| crystal | space group | system | measured | method | remark | result |
|---|---|---|---|---|---|---|
| In | I4/mmm | (100) surface, 15.4 Å film | - | r2SCAN+D4 | doubtful | density of states within about 0.2 eV of the Fermi level 0.360 states/eV per atom |
| Ge$_{4}$Si$_{3}$C(11$\bar{2}$0) | P3m1, no. 156 | slab thickness = 5.6 Å | - | PBEsol | - | density of states within about 0.2 eV of the Fermi level 0.253 states/eV per atom |
| ordered Ge$_{0.5}$SiSn$_{0.5}$C | I$\bar{4}$m2, no. 119 | - | - | r2SCAN | - | density of states within about 0.2 eV of the Fermi level 0.080 states/eV per atom |
| Tl$_{2}$PbSnTe$_{4}$(100) | C2/m, no. 12 | slab thickness = 14.8 Å | - | LDA | - | density of states within about 0.2 eV of the Fermi level 0.365 states/eV per atom |
| WMoN(110) | I4$_{1}$md, no. 109 | slab thickness = 4.5 Å | - | PBEsol | - | density of states within about 0.2 eV of the Fermi level 0.970 states/eV per atom |
| full-Heusler LiIrGa$_{2}$(110) | - | slab thickness = 6.4 Å | - | PBEsol | - | density of states within about 0.2 eV of the Fermi level 0.366 states/eV per atom |
| NiZnGa$_{4}$(100) | C2/m, no. 12 | slab thickness = 10.0 Å | - | LDA | doubtful: the k-mesh, or the interpolation on it, may be too coarse | density of states within about 0.2 eV of the Fermi level 0.405 states/eV per atom |
| orthorhombic manganese phosphide | - | - | ordered moment 1.29 μB (for Mn) | PBE | - | density of states within about 0.2 eV of the Fermi level 0.518 states/eV per atom; spin polarisation near the Fermi level -49.48 %; largest spin moment on one atom 1.473 μB |